Computed values

Task: estimate the DFT-PBEsol result for Ba3Lu4O9 [R-3].
Answer: cell volume per atom 16 Å³ per atom
When Ba3Lu4O9 (R3) is measured, the volume is 16.24 Å³/atom (diffraction).

Task: estimate the TASK result for CdHgS2 [R3m] (at 4.5 GPa).
Answer: theoretical smallest direct gap 1.198 eV